Computed values

Q: What does HSE06 give for Cu5 Sn1 (C2/m, #12)?
A: The calculated bandgap energy is 0.00 eV.
As measured, Cu5 Sn1 (phase not stated) has a band gap of 0 eV (metallic, no gap).

Q: What does r2SCAN give for Ag1 C2 Rb1 (P4/mmm, #123)?
A: The calculated smallest direct gap is 2.948 eV.

Q: What does PBEsol give for Be3MgSeTe3 (R3m) (-2.4% uniaxial strain along [0001], other dimensions held)?
A: The E_strain is 5.324 meV per atom and the uniaxial stress (+ tensile, − compressive) is -3.125 GPa.

Q: What does LDA give for NaScPb2O6 (R3)?
A: The V/N is 12.6 Å³/atom.

Q: What does r2SCAN+D3(BJ)-ATM give for MgZnGeSe4 (I-4)?
A: The relative permittivity εr (electronic contribution, averaged over directions) is 5.696, the static refractive index n(0) averaged over directions is 2.386 and the linear birefringence (e-ray index minus o-ray index) is 0.059.

Q: What does PBEsol+DMFT give for C1 Cu1 Nb2 S2 (P3m1, #156) (under 10 GPa)?
A: The largest screened d-shell local moment in the paramagnetic phase is 0.057 μB, the instantaneous d-shell moment (maximum over sites) is 1.672 μB and the quasiparticle mass enhancement 1/Z is 1.058.

Q: What does PBEsol give for Al3 Cu1 Lu2 (P3m1, #156) (lattice parameters set to Y₂CuAl₃ values)?
A: The ab-plane electron-phonon resistivity at 300 K is 20.67 uOhm cm, the phonon-limited electrical resistivity ρc at 300 K is 107.9 uOhm cm, the electron-phonon mass enhancement parameter λ is 0.241 and the electronic mean free path at T = 300 K is 9.344 nm.

Q: What does MS2 give for WC-type MoN (shear strain of +0.75% between the [1-100] and [11-20] directions)?
A: The DOS near EF (about ±0.2 eV) is 0.545 states/eV per atom and the average band velocity magnitude at EF is 6.379 10⁵ m/s.

Task: estimate the GW (G0W0@r2SCAN) result for Ga2SeTe2 (Cc).
Answer: calculated smallest direct gap 2.240 eV
Experimentally, Ga2SeTe2 (defect zincblende with ordered vacancy planes, F-43m) has a band gap of 1.22 eV (optical transmission and reflectance).

Q: What does PET-MAD-S 1.6 (machine-learned potential) give for Ca1 Mg1 S2 (P4/mmm, #123)?
A: The bulk elastic modulus is 68 GPa.

Task: estimate the M08-SO result for C2 Mg1 Mn1 O6 (R-3, #148) ((10-10) in-plane biaxial strain of -1.5%).
Answer: magnetic moment 0.50 Bohr magnetons per atom

Task: estimate the r2SCAN result for AlB2-type CaSi2 (P6/mmm) (at 5 GPa) (remark: without LO-TO splitting).
Answer: highest-frequency Γ mode without LO–TO splitting 467 cm⁻¹
When CaSi2 (layered Zintl phase, R-3m) at ambient pressure is measured, the highest zone-centre phonon is 415 cm⁻¹ (powder, Raman spectroscopy).